Calculated properties

r2SCAN meta-GGA predicts that BaPbZr₂O₆ (#44) (remark: without LO-TO splitting) has a highest phonon wavenumber at q = 0 (without LO–TO splitting) of 795 cm^-1. GGA-PBEsol predicts that RbCdBiF₆ (#149) (remark: without LO-TO splitting) has a highest phonon wavenumber at q = 0 (without LO–TO splitting) of 416 cm^-1. HSE06 hybrid DFT predicts that Zr₂VGa₃ (#166) (remark: without LO-TO splitting) has a highest phonon wavenumber at q = 0 (without LO–TO splitting) of 368 cm^-1. GGA-PBEsol predicts that LaMo₅ (#123) (remark: without LO-TO splitting) has a highest phonon wavenumber at q = 0 (without LO–TO splitting) of 246 cm^-1. GGA-PBEsol gives Cd₃Zn₃SeTe₅ (#156) (+3% uniaxial strain parallel to [0001]) (remark: without LO-TO splitting) a highest phonon wavenumber at q = 0 (without LO–TO splitting) of 208 cm^-1. PET-OMAD-S (machine-learned potential) predicts that Ta₂WAl (#123) (remark: without LO-TO splitting) has a highest phonon wavenumber at q = 0 (without LO–TO splitting) of 308 cm^-1. Experiment gives unstrained MgSiO3 (R-3) a highest zone-centre phonon of 802 cm⁻¹ (powder, 293 K, Raman spectroscopy). PET-OMat-S (machine-learned potential) gives HP-clinoenstatite magnesium metasilicate (-2.25% (001) biaxial strain) (remark: without LO-TO splitting) a highest phonon wavenumber at q = 0 (without LO–TO splitting) of 1050 cm^-1. PET-OMat-S (machine-learned potential) gives ordered PbS₀.₂Se₀.₆Te₀.₂ (#160) (remark: without LO-TO splitting) a highest phonon wavenumber at q = 0 (without LO–TO splitting) of 191 cm^-1. r2SCAN meta-GGA gives BeCd3Se2Te2 (Cmm2) (remark: without LO-TO splitting) a highest phonon wavenumber at q = 0 (without LO–TO splitting) of 403 cm^-1. GGA-PBEsol predicts that Mg2Ir3Sb (P-3m1) (remark: without LO-TO splitting) has a highest phonon wavenumber at q = 0 (without LO–TO splitting) of 329 cm^-1. GGA-PBEsol predicts that In4NAs2P (P3m1) (remark: without LO-TO splitting) has a highest phonon wavenumber at q = 0 (without LO–TO splitting) of 495 cm^-1. PET-OMat-S (machine-learned potential) gives PdNiSn (#129) (remark: without LO-TO splitting) a highest phonon wavenumber at q = 0 (without LO–TO splitting) of 231 cm^-1. GGA-PBEsol gives SrTa₂S₅O (#8) (-1% uniaxial strain parallel to [001]) (remark: without LO-TO splitting) a highest phonon wavenumber at q = 0 (without LO–TO splitting) of 554 cm^-1. In the lab, Si0.5Ge0.5 (diamond-type random alloy, Fd-3m) shows a highest zone-centre phonon of 490 cm⁻¹ (film, 300 K, Raman scattering). GFN1-xTB (tight binding) predicts that ordered Si₀.₅Ge₀.₅ (#38) (under +4.5% shear between [100] and [001]) (remark: without LO-TO splitting) has a highest phonon wavenumber at q = 0 (without LO–TO splitting) of 436 cm^-1. GGA-PBEsol predicts that InSb₂S (#2) (constrained to the InSb₂Se lattice) (remark: without LO-TO splitting) has a highest phonon wavenumber at q = 0 (without LO–TO splitting) of 268 cm^-1. DFT-LDA gives Pt₂CuAl (#65) (remark: without LO-TO splitting) a highest phonon wavenumber at q = 0 (without LO–TO splitting) of 288 cm^-1.